Computed values

BiSeI (space group P6<sub>3</sub>mc, hexagonal) | optPBE-vdW | bulk modulus: 18 GPa
Zr<sub>3</sub>Ta<sub>3</sub>Al<sub>2</sub> (space group R32, rhombohedral) | MACE-MPA-0 (machine-learned potential) | bulk modulus: 126 GPa
Al2SbAs (space group P-6m2), 1 + 1 superlattice | DFT-PBEsol | bulk modulus: 77 GPa
zincblende ScN (space group F-43m, cubic) | DFT-PBEsol | bulk modulus: 149 GPa; vs measured: ScN (Fm-3m): bulk modulus = 221 GPa (powder, synchrotron XRD in a diamond anvil cell to 53.9 GPa)
HfZrFe<sub>7</sub> (space group C2/m, monoclinic), (2+2) SL | PET-OMat-S (machine-learned potential) | bulk modulus: 148 GPa
Ta<sub>4</sub>CoNi (space group Cmmm, orthorhombic), (2+2) SL | EAM (force field) | bulk modulus: 163 GPa
InBiTeSe (space group R3m, rhombohedral), (1+1) SL | DFT-PBEsol | bulk modulus: 40 GPa
NbMoWAl (space group P4/mmm, tetragonal), (1+1) SL | DFT-HSE06 | bulk modulus: 220 GPa
Zr<sub>2</sub>WSiGe (space group P2/m, monoclinic), (4+4) SL | PET-MAD-S 1.6 (machine-learned potential) | bulk modulus: 151 GPa
CaSn<sub>2</sub>S<sub>3</sub> (space group P-3m1, trigonal) | DFT-PBEsol | bulk modulus: 61 GPa
Na4SiGeO6 (space group Cm), 1 + 1 superlattice | SOGGA | bulk modulus: 61 GPa
Mo<sub>3</sub>W<sub>3</sub>Si<sub>2</sub> (space group R32, rhombohedral), (1+1) SL | PET-OMat-S (machine-learned potential) | bulk modulus: 264 GPa
InGaSe<sub>3</sub> (space group R3m, rhombohedral) | SevenNet-l3i5+D3(BJ) (machine-learned potential) | bulk modulus: 34 GPa
Co<sub>2</sub>AlGaGe<sub>2</sub> (space group P2<sub>1</sub>/c, monoclinic), (2+2) SL | PET-OMat-S (machine-learned potential) | bulk modulus: 115 GPa
Ti<sub>2</sub>TaNbC<sub>3</sub> (space group P2<sub>1</sub>/m, monoclinic), (2+2) SL | PET-OMAD-S (machine-learned potential) | bulk modulus: 218 GPa
ZrTiTa2Co2 (space group Cmme), 2 + 2 superlattice | MACE-MPA-0 (machine-learned potential) | bulk modulus: 175 GPa
TiNi<sub>2</sub>Pt<sub>2</sub> (space group P2/m, monoclinic), (1+1) SL | EAM (force field) | bulk modulus: 190 GPa
Sc<sub>4</sub>Zn<sub>2</sub>SeS (space group Amm2, orthorhombic), (1+1) SL | PET-MAD-S 1.6 (machine-learned potential) | bulk modulus: 77 GPa
rocksalt ZrC | DFT-r2SCAN | bulk modulus: 231 GPa; vs measured: bulk modulus = 223 GPa (cubic, polycrystal, 293 K)
SrCaPd<sub>2</sub>Ga (space group C2, monoclinic), (1+1) SL | PET-OMat-S (machine-learned potential) | bulk modulus: 51 GPa
YGaGe<sub>2</sub> (space group P4/mmm, tetragonal) | DFT-HSE06 | bulk modulus: 77 GPa
VTe2 (space group P-3m1) | rVV10 | bulk modulus: 36 GPa
Au<sub>2</sub>In<sub>2</sub>Sb (space group P-3m1, trigonal) | PET-MAD-S 1.6 (machine-learned potential) | bulk modulus: 67 GPa
Sc<sub>2</sub>NiPd (space group P4/mmm, tetragonal), (1+1) SL | DFT-PBEsol | bulk modulus: 121 GPa
RbBrF (space group I4/mmm, tetragonal) | PET-MAD-S 1.6+D3(BJ) (machine-learned potential) | bulk modulus: 24 GPa
1T-TaSe<sub>2</sub> | r2SCAN+D3(BJ) | bulk modulus: 43 GPa; vs measured: TaSe2 (phase not stated): bulk modulus = 44 GPa
CaCuAuSn<sub>2</sub> (space group P2/m, monoclinic), (1+1) SL | PET-MAD-S 1.6 (machine-learned potential) | bulk modulus: 68 GPa
Ba<sub>2</sub>Sr<sub>2</sub>AgAuO<sub>4</sub>F<sub>2</sub> (space group C2/m, monoclinic), (4+4) SL | SevenNet-l3i5 (machine-learned potential) | bulk modulus: 40 GPa
MoCo<sub>3</sub>Pt<sub>4</sub> (space group I4/mmm, tetragonal) | EAM (force field) | bulk modulus: 235 GPa
Zr<sub>8</sub>Rh<sub>2</sub>FeNi (space group P42<sub>1</sub>2, tetragonal), (2+2) SL | PET-OMat-S (machine-learned potential) | bulk modulus: 111 GPa
AlB2-type HfB2 (space group P6/mmm) | DFT-PBEsol | bulk modulus: 262 GPa; vs measured: bulk modulus = 222 GPa
TiPtCuAu (space group I-4m2, tetragonal) | SevenNet-l3i5 (machine-learned potential) | bulk modulus: 162 GPa